- trigonal AsGaIn₃P₃ in P3m1, No. 156: GGA-PBEsol (remark: doubtful: the gap is so narrow that the bands may be crossed or inverted) calculated band gap 0.05 eV
- hexagonal AsFeTa in P6̄2m, No. 189: MS1 (remark: doubtful: it relaxed to a cell whose proportions differ from the given one's by over 8%) volume per atom 14.1 Å3/atom
- rhombohedral As₂K₂LiRb₃ in R3̄m, No. 166: GGA-PBEsol elastic constant C33 34.50 GPa, elastic constant C44 3.96 GPa, VRH Poisson's ratio 0.288, polycrystalline longitudinal elastic wave velocity v_l 2.830 km s⁻¹, v_t (polycrystal) 1.545 km s⁻¹, Debye characteristic temperature from elastic data 159.2 K
- trigonal F₆Li₂Zr in P3̄1m, No. 162: r²SCAN elastic constant C33 126.5 GPa, elastic constant C44 52.68 GPa, VRH Poisson's ratio 0.240, polycrystalline longitudinal elastic wave velocity v_l 5.730 km s⁻¹, v_t (polycrystal) 3.349 km s⁻¹, Debye characteristic temperature from elastic data 497.9 K
- Rb2AgYF6 in Fm-3m, on the lattice of Rb2KYF6: HSE06+BSE binding energy of the lowest Q = 0 exciton 2.893 eV
- rhombohedral CdP₄SeTl₄ in R3m, No. 160, +1.2% [11̄00] uniaxial strain: BEEF-vdW volume per atom 29.7 Å3/atom
- cubic Be₅Fe in F4̄3m, No. 216, +3% [001] uniaxial strain: GGA-PBEsol volume per atom 8.2 Å3/atom
- tetragonal Br₆CsPb₂Rb in P4/mmm, No. 123, under +2.4% shear between [110] and [001]: DD-RSH-CAM (remark: doubtful: the k-points may have missed a band edge, or a crossing of bands) calculated band gap 2.91 eV
- trigonal HfSe₂SnTe₂ in P3m1, No. 156, using the HfTiSe₂Te₂ cell parameters: HSE06+D3(BJ) (remark: doubtful: the average over energy may be far from the value at the Fermi level itself, and can even change the other way) electronic density of states near the Fermi level (within about 0.4 eV) 0.203 states/eV per atom
- TaOsAgO6 in P312, +2% biaxial strain in the (0001) plane: OFR2 electronic density of states near the Fermi level (within about 0.2 eV) 0.355 states/eV per atom, spin polarization ratio near the Fermi energy 60.07 %, maximum atom-resolved spin moment 1.355 μB
- hexagonal CrO₂Sn in P6₃/mmc, No. 194, moments aligned ↑↑↓↓: MS0 magnetization M 0.00 μB per atom
- Pb3S2Te in P63mc: LDA CBM effective mass 1.52 m_0
- monoclinic AlCdCuSe₃ in Cm, No. 8: SevenNet-l3i5 (machine-learned potential) volume per atom 24.6 Å3/atom
- trigonal C₂Ga₂HfV₃ in P3m1, No. 156: GGA-PBEsol volume per atom 12.7 Å3/atom
- BaAu2Bi2 in P21/m: r²SCAN electronic density of states near the Fermi level (within about 0.2 eV) 0.317 states/eV per atom
- tetragonal BaO₆SrZr₂ in P4mm, No. 99, using the BaSrTi₂O₆ cell parameters: MS2 (remark: doubtful) hole eff. mass (directional harmonic avg.) 1.145 m_0
- monoclinic C₅H₄O₃ in P2₁/c, No. 14, at 6 GPa: HSE06+D3 calculated band gap 4.28 eV
- orthorhombic Al₄As₃Ga₄P₅ in Pmm2, No. 25: r²SCAN (remark: doubtful) CBM effective mass 0.29 m_0
- tetragonal ordered Mo₃Sn₀.₅Si₀.₅ in P4/mmm, No. 123: BLYP (remark: doubtful: it includes the strain energy of another functional's geometry) enthalpy of formation 0.29 eV atom⁻¹
- MnPtPd2 in P4/mmm, on the lattice of MnPtNi2: GGA-PBEsol electronic density of states near the Fermi level (within about 0.2 eV) 0.910 states/eV per atom, mean carrier speed at the Fermi energy 3.507 10⁵ m/s, spin polarization ratio near the Fermi energy 38.22 %, maximum atom-resolved spin moment 3.340 μB, spin-orbit-induced magnetic anisotropy energy (positive for an easy axis) 0.064 meV per atom, K_MCA (> 0 for an easy axis) 0.843 MJ/m³
- SrCu6F8 in R-3, +0.75% biaxial strain in the (0001) plane: evGW0@r2SCAN calculated band gap 1.91 eV
- rhombohedral NiPtSi₂Zr₂ in R3m, No. 160: LDA hole eff. mass (directional harmonic avg.) 0.913 m_0
- TaNi3 in P63/mmc: SG4 volume per atom 11.9 Å3/atom; vs experiment: TaNi3 (Pmmn): volume = 12.22 Å³/atom (diffraction)
- AuCu2Li in I-4m2, +0.8% biaxial strain in the (110) plane: GGA-PBEsol calculated band gap 0.00 eV